Within r2SCAN+rVV10, LaSCl in R-3m is found to have an average volume per atom of 28.7 Å³ per atom. Experiment gives LaSCl (Pbcm) a volume of 28.01 Å³/atom (diffraction).
Within r2SCAN+rVV10, K$_{2}$Sn$_{3}$O$_{7}$ in P-1 is found to have an average volume per atom of 15.9 Å³ per atom.
Within r2SCAN+rVV10, SrCdSiS$_{4}$ in I-4 is found to have an average volume per atom of 23.4 Å³ per atom.
Within r2SCAN meta-GGA, Hf$_{7}$C$_{6}$O$_{2}$ in P-3m1 is found to have an average volume per atom of 12.9 Å³ per atom.
Fe$_{6}$CoAu$_{2}$ in I4/mmm was studied in r2SCAN meta-GGA, where its average volume per atom equals 13.1 Å³ per atom.
Within r2SCAN+rVV10, CuV$_{3}$O$_{8}$ in P-1 is found to have an average volume per atom of 12.1 Å³ per atom.
Within r2SCAN meta-GGA, Ir$_{3}$CuAl$_{4}$ in Im-3m is found to have an average volume per atom of 13.3 Å³ per atom.
Within r2SCAN meta-GGA, HfTiO$_{4}$ in Cmmm is found to have an average volume per atom of 11.5 Å³ per atom.
Within r2SCAN+rVV10, KBa4Sr3Bi3Te3 in R3 is found to have an average volume per atom of 39.3 Å³ per atom.
Within r2SCAN meta-GGA, Sc$_{5}$O$_{6}$ in C2/m is found to have an average volume per atom of 11.6 Å³ per atom.
Within r2SCAN+rVV10, Ag$_{3}$VS$_{4}$ in Pmc2$_{1}$ is found to have an average volume per atom of 21.7 Å³ per atom.
Within r2SCAN meta-GGA, IrPdGa$_{2}$ in Fm-3m is found to have an average volume per atom of 14.2 Å³ per atom.